{"compound": "Hf3Sb", "space_group": "P63/mmc", "system": "(0001) surface, 7.7 Å film", "method": "DFT-LDA", "WF [eV]": 4.3}
{"compound": "SnGeBi4Te8", "space_group": "Cm", "system": "sheet, 2 layers", "method": "rev-vdW-DF2", "remark": "doubtful", "WF [eV]": 5.3}
{"compound": "(110) beta-tin Si surface", "system": "16.9 Å thick film", "lab value": "Si (Fd-3m): work function = 4.7 eV (single crystal, (110) face, clean reconstructed surface)", "method": "GGA-PBEsol", "WF [eV]": 4.8}
{"compound": "(0001) Ni3Ti-type HfPd3 surface", "system": "7.0 Å thick film", "method": "r2SCAN meta-GGA", "WF [eV]": 4.9}
{"compound": "CdZnO2", "space_group": "P4/mmm", "system": "(110) surface, 6.8 Å film", "method": "PW91", "WF [eV]": 4.6}
{"compound": "(110) B1 TaC surface", "system": "9.4 Å thick film", "lab value": "TaC (Fm-3m): work function = 3.7 eV (approximate, in vacuum)", "method": "GGA-PBEsol", "WF [eV]": 4.1}
{"compound": "ZnSiS3", "space_group": "R3m", "system": "sheet, 1 layer", "method": "PBE+D3(BJ)", "remark": "doubtful", "WF [eV]": 6.4}
{"compound": "3R-TaS2", "space_group": "R3m, no. 160", "system": "freestanding sheet, 1L", "lab value": "TaS2 (P63/mmc): work function = 5.6 eV", "method": "GGA-PBE", "WF [eV]": 6.0}
{"compound": "Bi2Sb2SeTe5", "system": "germanium-on-antimony substitution (GeSb) in a sheet, substitution level 1/4", "method": "PBEsol+D3(BJ)", "WF [eV]": 5.2}
{"compound": "(11-20) AgAuSSe surface", "space_group": "R3m, no. 160", "system": "4.0 Å thick film", "method": "DFT-LDA", "WF [eV]": 5.9}
{"compound": "(0001) hcp Ni surface", "space_group": "P6_3/mmc, no. 194", "system": "4.0 Å thick film", "lab value": "Ni (Fm-3m): work function = 5.04 eV", "method": "GGA-PBEsol", "WF [eV]": 5.2}
{"compound": "(100) FeB-type TiSi surface", "space_group": "Pnma, no. 62", "system": "9.8 Å thick film", "method": "GGA-PBEsol", "WF [eV]": 3.0}
{"compound": "(010) Rh2SiGe surface", "space_group": "Pmc2_1, no. 26", "system": "19.3 Å thick film", "method": "r2SCAN meta-GGA", "WF [eV]": 4.5}
{"compound": "(001) TaNb2C3 surface", "space_group": "I4/mmm, no. 139", "system": "6.7 Å thick film", "method": "r2SCAN meta-GGA", "WF [eV]": 3.3}
{"compound": "GeBiSbSe4", "space_group": "R3m", "system": "sheet, 2 layers", "method": "rev-vdW-DF2", "remark": "doubtful", "WF [eV]": 5.9}
{"compound": "TiMoTe4", "system": "bismuth-on-titanium substitution (BiTi) in a sheet, x_Bi = 25%", "method": "optB86b-vdW", "WF [eV]": 5.0}
{"compound": "LaYTe6", "system": "freestanding sheet", "method": "GGA-PBEsol", "WF [eV]": 4.9}
{"compound": "(11-20) Bh CoPt surface", "space_group": "P-6m2, no. 187", "system": "6.7 Å thick film", "method": "DFT-LDA", "WF [eV]": 5.3}
{"compound": "(001) B1 CdO surface", "system": "9.4 Å thick film", "method": "GGA-PBEsol", "remark": "doubtful", "WF [eV]": 5.0}
{"compound": "Cs2WCl6", "system": "(110) film, about 7 Å thick, with F for the outermost Cl", "method": "r2SCAN meta-GGA", "WF [eV]": 3.4}
{"compound": "(0001) D019 NbCo3 surface", "system": "6.2 Å thick film", "method": "GGA-PBE", "WF [eV]": 4.9}
{"compound": "SbTaSe4", "space_group": "Cm, no. 8", "system": "freestanding sheet, 3L", "method": "r2SCAN meta-GGA", "WF [eV]": 5.5}
{"compound": "(100) La2Ni2In surface", "space_group": "P4/mbm, no. 127", "system": "3.8 Å thick film", "method": "vdW-DF", "WF [eV]": 1.7}
{"compound": "(110) TiMoN surface", "space_group": "I4_1md, no. 109", "system": "4.4 Å thick film", "method": "GGA-PBE", "WF [eV]": 3.2}